CdCuAl4O8 [F-43m] was studied in PBEsol, where its largest atomic spin magnetic moment equals 0.562 μ_B.
Mn2S3 [R-3c] was studied in PBE (remark: not the ground state), where its net magnetization equals 0.80 μ_B/atom.
BiSbS3 [Cm] was studied in HSE06, where its computed E_g equals 1.16 eV.
cubic AlN [F-43m] (+1% uniaxial strain along [001]) was studied in GW (G0W0 from PBE), where its computed E_g^dir equals 5.362 eV. In experiments on AlN (F-43m), the smallest direct gap is 5.93 eV (film, spectroscopic ellipsometry).
BaGe2P2 [I4/mmm] was studied in PET-MAD-S 1.6 (machine-learned potential), where its enthalpy of formation equals -0.32 eV atom⁻¹.
Within SCAN, AgIn [P3m1] is found to have a volume of 20.8 Å^3/atom.
Within PBE, Na6GeSe [P-6m2] is found to have a density of states N(E) averaged over approximately E_F ± 0.2 eV of 0.272 states/eV per atom.
Within PET-OMat-S (machine-learned potential), Ni9Fe2Mn [P4/mmm] (+1.6% biaxial strain in the (001) plane, other dimensions held) is found to have an elastic strain energy of 6.711 meV atom⁻¹ and an average in-plane stress (tensile positive) of 5.895 GPa.
Within GW (G0W0 from PBE), MgCaF4 [Cmmm] (+2.4% uniaxial strain along [100]) is found to have a computed E_g of 10.48 eV.
cinnabar-phase HgSe [P3121] was studied in PBE, where its density of states N(E) averaged over approximately E_F ± 0.2 eV equals 0.393 states/eV per atom.
ReMo2S6 [P3m1] was studied in PBE, where its net magnetization equals 0.05 μ_B/atom.
SnGe5Se2Te4 [Cm] was studied in PET-OMat-S (machine-learned potential), where its isotropic shear modulus μ (Hill approximation) equals 17.72 GPa, its E_Hill equals 44.44 GPa, its Voigt-Reuss-Hill Poisson ratio ν_VRH equals 0.254, its v_L (polycrystal) equals 3.061 km s⁻¹, its transverse acoustic velocity v_T in polycrystalline form equals 1.758 km s⁻¹ and its Debye temperature from elastic constants equals 192.0 K.
Within PBE, Ni3Ru3Sc2C2 [P-4m2] (+1% biaxial strain in the (001) plane) is found to have a volume of 12.8 Å^3/atom.
NiCrSe2 [P-3m1] was studied in PBEsol, where its density of states N(E) averaged over approximately E_F ± 0.2 eV equals 0.633 states/eV per atom, its average band velocity magnitude at E_F equals 3.341 10⁵ m/s, its spin polarization P close to the Fermi level equals 52.30 % and its largest atomic spin magnetic moment equals 2.725 μ_B.
Within PBE0@PBE, a 2D sheet of GeBi2SeTe3 (remark: doubtful) is found to have an E_vac − E_CBM of 4.55 eV.
Within LDA, LiPtCdGa [F-43m] is found to have a volume of 15.1 Å^3/atom.
AgRbF3 [Pm-3m] was studied in SevenNet-0 (machine-learned potential) (remark: without LO-TO splitting), where its top zone-centre optical mode equals 329 cm⁻¹. In experiments on AgRbF3 (tetragonal distorted perovskite, I4/mcm), the highest zone-centre phonon is 477 cm⁻¹ (powder, 300 K, Raman).
Within MACE-MPA-0 (machine-learned potential), ZrOSe [I-4m2] is found to have an enthalpy of formation of -1.73 eV atom⁻¹.
Within PBEsol, HfTi3O8 [P2] (+1% biaxial strain in the (001) plane) is found to have a volume of 10.7 Å^3/atom.
jadeite (NaAlSi2O6) [C2/c] was studied in PBE, where its enthalpy of formation equals -2.70 eV atom⁻¹. In experiments on NaAlSi2O6 (C2/c), the formation enthalpy is -3027.8 kJ/mol (jadeite, 298.15 K).
Within PBE0@PBE, a sheet of GeS (-2.4% biaxial strain in its plane) is found to have a computed E_g of 2.96 eV.
Within PBE, MnTiAsBi [P3m1] (on the lattice of MnTiAsSb) is found to have a net magnetization of 0.78 μ_B/atom.
A 2D sheet of MoSSe (+1.5% biaxial strain in its plane) was studied in SCAN, where its computed E_g equals 1.40 eV.
HfGeO4 [P-4m2] (on the lattice of HfTiO4) was studied in PBE, where its computed E_g equals 0.74 eV.